Formula & Symmetry & Functional & Cell volume per atom [A^3/atom] & observed \\
\hline
MgZnO$_{2}$ & Cm, no. 8 & LDA & 11.5 & - \\
La$_{3}$Ni$_{2}$B$_{2}$N$_{3}$ & I4/mmm, no. 139 & MACE-MPA-0 (machine-learned potential) & 14.3 & volume = 14.38 Å³/atom (diffraction) \\